DFT results

KGaSnS<sub>4</sub> (I-4) by PBEsol -> mean electron mass 0.44 electron masses
Ga<sub>5</sub>N<sub>3</sub>As<sub>2</sub> (C2) by HSE06 -> calculated smallest direct gap 1.499 eV, median energy of the optical transitions 5.971 eV
Mn<sub>8</sub>Sn (I4/mmm), -1% uniaxial strain along [001] by OFR2 -> density of states within about 0.2 eV of the Fermi level 1.089 states/eV per atom
K<sub>2</sub>AuCuTe<sub>2</sub> (C2/m) by PBEsol -> median energy of the optical transitions 3.701 eV
AgCuPS<sub>4</sub> (I-4), -1.5% biaxial strain in the (001) plane by PBEsol -> calculated band gap 0.00 eV
V<sub>2</sub>Hf<sub>2</sub>C<sub>3</sub> (R3m) by PBEsol -> energy of formation -0.64 eV per atom
Fe2P2O7 (C2/m), +1% uniaxial strain along [010] by PBEsol -> volume 10.9 Å³ per atom [measured: unstrained Fe2P2O7 (P21/c): volume = 10.37 Å³/atom (296 K, diffraction)]
BaAu<sub>2</sub>O<sub>2</sub> (I4<sub>1</sub>/amd) by HSE06 -> calculated smallest direct gap 2.686 eV
W<sub>2</sub>MoSiC<sub>4</sub> (P3m1), P3m1 order with 10% unlike pairs by PBEsol -> density of states within about 0.4 eV of the Fermi level 0.508 states/eV per atom, energy relative to the P3m1 order with 20% unlike pairs -34.74 meV/atom
MnFePt<sub>4</sub>Ga<sub>2</sub> (P4/mmm) by LDA -> bulk modulus 229 GPa
CsAgF<sub>6</sub> (R-3) by PBEsol (remark: doubtful) -> mean electron mass 3.23 electron masses
ZrTaBSn (P3m1) by PET-MAD-S 1.6 (machine-learned potential) -> bulk modulus 121 GPa
Ir<sub>2</sub>As<sub>5</sub>O<sub>12</sub> (C2/m) by r²SCAN -> net moment 0.06 μB per atom
Mg<sub>2</sub>TaN<sub>3</sub> (C2/c), +1.5% uniaxial strain along [010] by HSE06 -> lattice constant a 9.420 Å, lattice constant b 6.245 Å, lattice constant c 5.648 Å, density 6.131 g/cm³, mean distance to the nearest neighbour 2.010 Å, shortest distance from N to its first shell of neighbours 1.921 Å
Sc<sub>3</sub>Co<sub>2</sub>Al<sub>4</sub> (P-6), spins alternating (0001) planes by r²SCAN -> net moment 0.07 μB per atom
KMn<sub>2</sub>S<sub>2</sub> (I4/mmm) by MS-PBEl -> calculated band gap 0.00 eV
WCo<sub>3</sub> (R-3m) by EAM (force field) -> volume 12.2 Å³ per atom [measured: WCo3 (P63/mmc): volume = 11.69 Å³/atom (diffraction)]
MgAg<sub>4</sub>P<sub>2</sub> (P4<sub>2</sub>/mnm) by MACE-MPA-0 (machine-learned potential) -> elastic constant C44 15.55 GPa, Poisson's ratio (Hill average) 0.383, longitudinal speed of sound in a polycrystal 3.708 km/s, transverse speed of sound in a polycrystal 1.615 km/s, elastic Debye temperature 203.3 K
Pt<sub>3</sub>Al<sub>5</sub> (Cmmm) by EAM (force field) (remark: doubtful: it relaxed to a cell whose proportions differ from the given one's by over 8%) -> shear modulus (Hill average) 49.37 GPa, Young's modulus (Hill average) 134.7 GPa, Poisson's ratio (Hill average) 0.364, longitudinal speed of sound in a polycrystal 4.860 km/s, transverse speed of sound in a polycrystal 2.245 km/s, elastic Debye temperature 303.6 K
Ag<sub>3</sub>Cu<sub>3</sub>Sn<sub>2</sub> (R3m) by r²SCAN -> lattice constant a 4.536 Å, lattice constant c 22.28 Å, density 9.435 g/cm³, mean distance to the nearest neighbour 2.724 Å, shortest distance from Ag to its first shell of neighbours 2.672 Å, longest distance from Ag to its first shell of neighbours 3.337 Å
CaLaCo<sub>2</sub>Si<sub>4</sub> (Amm2) by HSE06 -> energy of formation -0.48 eV per atom
MgHg<sub>3</sub>Se<sub>4</sub> (Pmm2) by ωB97X (remark: doubtful: it includes the strain energy of another functional's geometry) -> energy relative to the I-42m order -0.399 meV/atom
RuCu5 (P4/mmm) by PBEsol -> bulk modulus 192 GPa
Ba<sub>2</sub>SiO<sub>4</sub> (P2<sub>1</sub>/m), -3.6% biaxial strain in the (100) plane by r²SCAN (remark: doubtful: two programs disagree under PBEsol) -> hole mass (harmonic mean over directions) 6.460 m_e, energy relative to the unstrained cell 13.83 meV/atom